Calculated properties

Ca₂Au₃Pb₂ [R-3m, rhombohedral] was studied in r2SCAN+rVV10, where its degree of elongation of the equilibrium particle shape equals 1, its Wulff shape flatness equals 1.086, its fraction of the Wulff shape covered by the predominant {hkl} family equals 31 %, its average surface energy γ_avg of the Wulff particle equals 0.89 J/m^2, its 5 nm particle formation energy equals -0.433 eV per atom and its sphericity (Wulff construction) equals 0.96. the (100) Zn₂HfO₄ surface [C2/m, monoclinic] was studied in r²SCAN, where its γ_surf equals 0.60 J/m^2. Mn₇As₁₀O₁₈Cl₈ [P-1, triclinic] was studied in r2SCAN+U+rVV10, where its K_0 equals 26 GPa. alpha-Ta₃Ge was studied in r²SCAN, where its mass density equals 14.82 g/cm3, its energy relative to the most stable decomposition products equals 19 meV per atom, its cohesive energy per atom equals 7.20 eV per atom and its density of states at the Fermi level equals 0.62 per eV per atom. Experiment gives it a density of 14.83 g/cm³ (Fe3P type, X-ray density, X-ray powder diffraction). Within the study of doping limits (r2SCAN, against HSE06's band edges), zinc-blende CdTe [F-43m, cubic] is found to have an n-type doping limit below the conduction band minimum of -0.44 eV, a p-type pinning level E_pin − E_VBM of -0.25 eV and a max(n-type doping limit below CBM, p-type doping limit above VBM) of -0.25 eV. ferroelectric LiNbO₃ [R3c, rhombohedral] was studied in r2SCAN+rVV10, at 300 K with vibrations, where its vibrationally corrected r²SCAN volume at 300 K equals 10.63 A^3/atom. As measured, it has a volume of 10.62 Å³/atom (diffraction). Within r2SCAN+rVV10, InSiTe₃ [R-3, rhombohedral] is found to have a calculated VBM–CBM gap of 1.01 eV. Within r²SCAN, Y4Sb2O [I4/mmm] is found to have a total magnetic moment per atom of 0.00 μ_B/atom. Sr₄OF₆ [P4₂/nmc, tetragonal] was studied in r²SCAN, where its modulus of elasticity in shear equals 30 GPa and its Young modulus equals 79 GPa. the (010) ordered Sn₀.₅Ge₀.₅O₂ surface [Cmmm, orthorhombic] was studied in r²SCAN, where its γ_surf equals 1.32 J/m^2. Be2SnGeP4 [I-4] was studied in r²SCAN, where its electronic contribution to the dielectric constant from r2SCAN equals 9.74. Within MS2, CsCl-type RhZn is found to have a mass density of 10.68 g/cm3 and a density of states at the Fermi level of 0.44 per eV per atom. Within r²SCAN, the (21-31) Zr₂VAl₃ surface [R-3m, rhombohedral] is found to have a WF of 3.81 eV. Within r2SCAN, against HSE06's band edges, a Sb-on-Hf substitution (SbHf) in ordered Na₁.₅Li₀.₅HfS₃ [C2/m, monoclinic] is found to have an energy of the defect's acceptor level (E_VBM = 0) of 1.31 eV and a distance of the deepest charge transition level from the closer band edge of 1.31 eV. CuHg₂AlTe₄ [I-4, tetragonal] was studied in HSE, where its calculated direct gap E_g^dir equals 1.02 eV. Zr₂TlC MAX phase was studied in r²SCAN, where its modulus of elasticity in shear equals 82 GPa and its Young modulus equals 202 GPa. InNbO3 [R-3] was studied in r2SCAN+rVV10, where its total magnetic moment per atom equals 0.00 μ_B/atom. K₂Ge₂O₅ [Cc, monoclinic] was studied in DD-r2SCANH with spin-orbit coupling, where its DD-r2SCANH minimum direct gap minus fundamental gap equals 0.00 eV. Within r²SCAN, YFeSi2 [Cmcm] is found to have a largest atomic magnetic moment of 2.60 μB, a volume magnetization μ_0M of 0.00 T, an abs(P(E_F)) of 0.00 % and an energy advantage of parallel spin alignment over the best alternative arrangement of -7 meV per magnetic atom. GaTeBr [Pnnm, orthorhombic] (scheme: MBD-FI, parts: layers) was studied in HSE06+TS (on r2SCAN+rVV10's structures), where its E_exf (HSE06+TS) equals 11.9 meV/Å². Within r2SCAN, against HSE06's band edges, an interstitial Li atom (Liᵢ) in ZrSi₂O₆ [C2/c, monoclinic] is found to have a donor ionization energy of 1.63 eV and a distance of the deepest charge transition level from the closer band edge of 1.63 eV. ZrOsSi [Pnma, orthorhombic] was studied in r²SCAN, where its formation energy equals -0.91 eV per atom. Within r²SCAN, Y₁₁Pd₄Cd₉ [Cmmm, orthorhombic] is found to have a mass density of 6.89 g/cm3, an energy relative to the most stable decomposition products of -16 meV per atom, a cohesive energy per atom of 3.56 eV per atom and a density of states at the Fermi level of 0.70 per eV per atom. MnSbSe4 [C2/m] was studied in optB86b-vdW (remark: the magnetic order is undecided), where its largest atomic magnetic moment equals 2.73 μB, its volume magnetization μ_0M equals 0.20 T, its abs(P(E_F)) equals 17 % and its energy advantage of parallel spin alignment over the best alternative arrangement equals 1 meV per magnetic atom. the (111) Sc₂Ti₂O₇ surface [C2/m, monoclinic] was studied in r2SCAN+rVV10, where its valence band maximum below the vacuum level equals 6.97 eV. Within r²SCAN, CaHf(PO₄)₂ [C2/m, monoclinic] is found to have a K_0 of 73 GPa. Mg₃WO₆ [R-3, rhombohedral] was studied in r2SCAN+U, where its formation energy equals -2.75 eV per atom. antifluorite Li₂Te (without spin polarization) was studied in r2SCAN+rVV10, where its formation energy equals -1.18 eV per atom. In experiments on Li2Te (Fm-3m), the formation enthalpy is -355.64 kJ/mol (298.15 K). Nb₄CoSi [P4/mcc, tetragonal] was studied in r²SCAN, where its volume per atom equals 15.9 A^3/atom. the (11-22) GdNi₃AlB surface [P6/mmm, hexagonal] was studied in r²SCAN, where its *COOH adsorption energy ΔE from r2SCAN equals -2.27 eV, its *HCOO adsorption energy ΔE from r2SCAN equals -3.07 eV and its r2SCAN adsorption energy difference (COOH minus HCOO) equals 0.801 eV. Within r²SCAN, Sc₁₀In₃Te₃ [P-62m, hexagonal] is found to have a surface energy for the energetically favored orientation and termination of 0.51 J/m^2. LuAlO₃ perovskite was studied in r²SCAN, where its hole polaron level above the VBM equals 1.38 eV and its self-trapping energy E_ST of a hole equals 0.45 eV.